DFT results

At the r2SCAN+D3(BJ) level, ordered ZrS0.5Se1.5 [No. 8] shows a ΔHf of -1.65 eV per atom.
According to DFT-PBE, the (110) facet of B1 ZrN (9.6 Å thin film) has a density of states N(E) averaged over approximately EF ± 0.2 eV of 0.352 states/eV per atom.
At the DFT-PBE level, ordered GaP0.2Sb0.8 [No. 160] shows a density of states N(E) averaged over approximately EF ± 0.4 eV of 0.062 states/eV per atom.
At the PBE+D3(BJ) level, neutral antisite S on the Se sublattice (site 1 of 4) in WSSe [No. 8] (24-atom cell, chemical potentials of the pure elements) shows a formation energy E_f of -0.58 eV.
According to SCAN, the (010) facet of Sr3As4 [No. 43] (13.3 Å thin film) (remark: doubtful: it includes the strain energy of another functional's geometry) has a surface formation energy of 0.56 J m⁻².
At the DFT-PBE level, neutral antisite In on the Ga sublattice (site 2 of 3) in InGa3Al2N6 [No. 156] (36-atom cell, chemical potentials of the pure elements) shows a formation energy E_f of 1.43 eV.
At the DFT-PBE level, the (11-20) surface of TiMoC [P3m1] (7.5 Å film) shows a work function Φ of 3.53 eV.
At the DFT-r2SCAN level, cubic perovskite KMnF3 [No. 221] shows a calculated widest gap in the density of states around EF of 3.391 eV and a calculated gap between the highest occupied and lowest unoccupied levels of 3.391 eV.
According to DFT-PBE, the (010) facet of HfTi2Si3C6 [No. 8] (9.7 Å thin film) has an electron affinity of 3.63 eV.
At the PBE+D3(BJ) level, ZrPtSe2Te2 [No. 6] (remark: doubtful) shows a density of states N(E) averaged over approximately EF ± 0.2 eV of 0.153 states/eV per atom.
At the PET-OMat-S (machine-learned potential) level, a Ge-on-As substitution in La6GaAs [No. 123] (1/4 substitution) shows a substitution energy E_sub of 0.64 eV.
At the PET-OMat-S (machine-learned potential) level, a neutral Co vacancy in LaCo2B2 [I4/mmm] (25-atom cell, from the pure elements) shows a formation energy E_f of 3.19 eV.
At the DFT-PBE level, the (11-20) facet of SnC [No. 156] (3.6 Å thin film) shows a surface formation energy of 0.60 J m⁻².
At the DFT-PBEsol level, neutral antisite Zn on the Mg sublattice (site 1 of 2) in ordered Mg0.6Zn0.4O [No. 166] (periodic cell with 40 atoms) shows a mean radial shift ⟨Δr⟩ of the defect's first neighbours (negative if inward) of 0.025 Å and a maximum host-atom displacement of 0.027 Å.
At the r2SCAN+D3(BJ) level, SnSSe [No. 186] shows a calculated band-gap energy of 0.90 eV. In experiments on SnSSe (alloy, P-3m1), the band gap is 1.59 eV (nanostructure, diffuse reflectance).
According to DFT-PBEsol, the (11-20) facet of In3PAsSb [No. 156] (8.7 Å thin film) has an average nearest-neighbor distance ⟨dNN⟩ of 2.608 Å, a slab thickness d between the centres of the outermost atoms of 7.691 Å and a minimum interatomic distance of 2.521 Å.